Within HSE06+D3, trigonal Zr2TiSn2Se10 (zirconium titanium tin selenide) (No. 156) (-2.4% axial strain in the [1-100] direction) is found to have a calculated direct band gap of 0.848 eV, a strain-induced change in total energy of 4.857 meV per atom and a uniaxial stress (+ tensile, − compressive) of -2.699 GPa.
Within r2SCANh, hexagonal ZnSnSeTe (No. 186) is found to have a calculated direct band gap of 1.470 eV.
Within HSEsol, Sr2CdZnO2S2 (P3m1) is found to have a calculated direct band gap of 3.180 eV, a harmonic mean of the directional hole effective masses of 0.578 m0, a Hill-averaged shear modulus G_H of 31.17 GPa, an aggregate Young's modulus Y (VRH) of 81.45 GPa, a single-crystal elastic constant C11 of 118.1 GPa and a single-crystal elastic constant C12 of 54.38 GPa.
Within HSE06@PBE, rhombohedral ZnHfO3 (zinc hafnium oxide) (No. 148) (at 6 GPa) is found to have a calculated direct band gap of 6.265 eV.
A sheet of Ge2SeTe (uniaxial strain ε_xx = +3%, x ∥ shortest lattice vector) was studied in evGW0@r2SCAN, where its calculated direct band gap equals 1.217 eV.
orthorhombic BaSeBr (No. 71) was studied in r2SCANh, where its calculated direct band gap equals 2.813 eV.
triclinic C8H12N4 (No. 2) (+2.4% strain along the [001] axis, no transverse cell relaxation) was studied in vdW-DF-cx, where its calculated direct band gap equals 3.042 eV.
tetragonal CdB2O4 (No. 87) was studied in DD-RSH-CAM, where its calculated direct band gap equals 7.178 eV.
C14H8Se2 (P21/c) was studied in GW (G0W0 from PBE), where its calculated direct band gap equals 4.194 eV.
Within DFT-PBEsol, a sheet of WMoO6 (tungsten molybdenum oxide) is found to have a calculated direct band gap of 2.141 eV.
Within WC, trigonal MgZn2O3 (magnesium zinc oxide) (No. 164) (-0.8% (0001) biaxial strain) is found to have a calculated direct band gap of 1.811 eV. In the lab, MgZn2O3 (alloy, P63mc) shows a band gap of 3.99 eV (film, optical transmission).
Y3GaSe4S2 (P1) (+2.4% biaxial strain in the (001) plane) was studied in DFT-HSE06, where its calculated direct band gap equals 2.567 eV.
Within r2SCANh, cubic Ti4IrRh3As4 (titanium iridium rhodium arsenide) (No. 215) (using the Hf4IrRh3As4 cell parameters) is found to have a calculated direct band gap of 1.613 eV.
tetragonal ZnPb4SeTe4 (No. 139) was studied in DFT-PBEsol, where its calculated direct band gap equals 0.810 eV.
Within HSE06+D3, TlGaSSe (P3m1) (+0.75% uniaxial strain along [1-100]) is found to have a calculated direct band gap of 0.891 eV, a strain-induced change in total energy of 0.286 meV per atom and a uniaxial stress (+ tensile, − compressive) of 0.503 GPa.
rhombohedral ScLuO3 (scandium lutetium oxide) (No. 167) was studied in DFT-HSE06, where its calculated direct band gap equals 4.696 eV.
Within TASK, tetragonal TiPb2SiO6 (No. 123) is found to have a calculated direct band gap of 1.571 eV.
Within DFT-HSE06, cubic Pb7SnSe8 (lead tin selenide) (No. 225) (+1% (001) biaxial strain) is found to have a calculated direct band gap of 0.425 eV, a strain-induced change in total energy of 2.315 meV per atom and an average in-plane stress (σ_xx + σ_yy)/2 (tensile > 0) of 1.281 GPa.
Within r2SCAN+rVV10, cubic Sr2ZrTiO6 (strontium zirconium titanium oxide) (No. 225) is found to have a calculated direct band gap of 2.923 eV.
tetragonal LuBaTe2Cl (No. 123) was studied in WC, where its calculated direct band gap equals 1.290 eV.
Within evGW0@r2SCAN, CdAuF5 (P-1) (-2.25% biaxial strain in the (001) plane) is found to have a calculated direct band gap of 6.912 eV.
monoclinic CsAlSe3 (cesium aluminum selenide) (No. 9) was studied in DFT-r2SCAN, where its calculated direct band gap equals 2.199 eV.
rhombohedral Cs3K2AuAs2 (cesium potassium gold arsenide) (No. 166) was studied in DD-PBE0, where its calculated direct band gap equals 1.888 eV.
triclinic C4H5BrN2O (No. 2) (at 3 GPa) was studied in TASK, where its calculated direct band gap equals 4.186 eV.
Within HSE06@PBE, rhombohedral Hf3Si3N8 (No. 146) (+4.5% (0001) biaxial strain, out-of-plane dimension fixed) is found to have a calculated direct band gap of 3.893 eV.
Within DD-r2SCANH, trigonal MgCd4Zn3S8 (magnesium cadmium zinc sulfide) (No. 156) (+1.6% axial strain in the [0001] direction) is found to have a calculated direct band gap of 2.705 eV.
Within GW (G0W0 from LDA), bcc Ar (No. 229) is found to have a calculated direct band gap of 13.52 eV. In experiments on Ar (solid, Fm-3m), the band gap is 14.16 eV (4.2 K, exciton absorption series limit).
Within DFT-HSE06, RbCdBiBr6 (P312) is found to have a calculated direct band gap of 4.440 eV, a Hill-averaged shear modulus G_H of 4.57 GPa, an aggregate Young's modulus Y (VRH) of 12.13 GPa, a single-crystal elastic constant C11 of 24.78 GPa, a single-crystal elastic constant C12 of 13.21 GPa and a single-crystal elastic constant C13 of 8.04 GPa.
cubic Sc2Ti2O7 (scandium titanium oxide) (No. 227) (at 4 GPa) was studied in DFT-HSE06, where its calculated direct band gap equals 4.053 eV.
Within evGW@r2SCAN, rhombohedral AlGa3N3P (No. 160) (-1% (0001) biaxial strain) is found to have a calculated direct band gap of 1.094 eV.
Within DFT-HSE06, Na2YSbO4 (P2/m) is found to have a calculated direct band gap of 2.708 eV and a harmonic mean of the directional hole effective masses of 0.935 m0.
orthorhombic Sr2CdPBi (No. 36) was studied in DFT (LDA), where its calculated direct band gap equals 0.183 eV.